LaTiAl2O6 (space group Imm2)
functional: MACE-MPA-0 (machine-learned potential)
volume: 10.3 Å³ per atom

ScGaN2 (space group Fd-3m)
functional: MACE-MPA-0 (machine-learned potential)
volume: 10.6 Å³ per atom

GaAs (space group P63/mmc)
functional: GFN1-xTB (tight binding)
volume: 19.8 Å³ per atom
experiment: GaAs (F-43m): volume 22.59 Å³/atom (diffraction)

theta-CuGa2
functional: vdW-DF-cx
volume: 15.4 Å³ per atom
experiment: volume 15.59 Å³/atom (diffraction)

Ta2NbN3 (space group R32), -0.8% (10-10) biaxial strain
functional: LDA
volume: 10.4 Å³ per atom

L21-TiNi2Al
functional: LAK
volume: 13.0 Å³ per atom

cubic CaNbO3
functional: PBEsol
volume: 12.6 Å³ per atom

In2Ga5AlN8 (space group P3m1)
functional: GFN1-xTB (tight binding)
volume: 13.9 Å³ per atom